The (111) face of BaSnCl2F2 [P4mm] was studied in r2SCAN (remark: perhaps lowered by a distortion), where its surface energy per unit area equals 0.23 J/m^2.
Within HSE06, Rb2K2OCl2 [I4/mmm] is found to have a calculated direct band gap of 2.13 eV.
Mg(ClO4)2 [P21/c] was studied in a hybrid's calculation of manganese's light (HSE06 ΔSCF on r²SCAN+U's structure, scaled to measurement), where its luminescence energy of divalent manganese equals 1.936 eV.
H in an interstitial position in intermetallic Pd2PtBi [Pmma] was studied in r2SCAN, where its single-atom hydrogen binding energy in the host equals -0.07 eV, its volume occupied by a single inserted H atom equals 5.4 Å³ and its change in total magnetic moment of the cell on adding one H atom equals 0.00 μB.
Within r2SCAN, a neutral N vacancy in Sr2InN [Cmcm] is found to have a vacancy-induced change in total magnetic moment of 0.00 μB.
rock-salt HoTe [Fm-3m] was studied in r2SCAN (remark: 4f moments left out), where its magnetization M equals 0.00 μ_B/atom.
cubic antiperovskite Sr3AsN was studied in r2SCAN, where its mean atomic volume equals 26.3 A^3/atom.
Within r2SCAN, the (11-2) surface of K2ZrTe3 [P21/m] is found to have a surface energy per unit area of 0.19 J/m^2.
Within HSE06, hafnium titanium oxide (Hf2TiO6) [Pbcn] is found to have a magnetization M of 0.00 μ_B/atom.
intermetallic Mn6RhPt [P4/mmm] was studied in r2SCAN, where its elastic shear modulus equals 77 GPa and its E-modulus equals 192 GPa.
Hf2V3Co [R-3m] was studied in r2SCAN, where its mean atomic volume equals 15.4 A^3/atom.
Within r2SCAN, La3Ni2O7 [Cmcm] is found to have an elastic shear modulus of 68 GPa and an E-modulus of 178 GPa.
Within r2SCAN, the (21-33) surface of Ti2Nb3Mo4 [P-3m1] is found to have a workfunction of 3.77 eV.
Within r2SCAN, Ca3Co2O7 [Cmc21] is found to have a magnetization M of 0.00 μ_B/atom.
lanthanum palladium tin hydride (La4Pd20Sn12H) [Pm] (spin polarization neglected) was studied in r2SCAN, where its ΔHf equals -0.62 eV atom⁻¹.
The (131) face of intermetallic Fe3Pd8 [Cmmm] was studied in r2SCAN, where its surface energy per unit area equals 1.84 J/m^2.